tetragonal WO3 (P4/ncc), -3% uniaxial strain along [110] | r²SCAN | volume 13.1 Å³ per atom; vs experimental value: unstrained WO3 (P4/ncc): volume = 13.74 Å³/atom (diffraction)